When spinel MnFe2O4 (Fd-3m) is calculated with HSE06, the V/N is 11 A^3/atom. Experimentally, it has a volume of 10.96 Å³/atom (diffraction).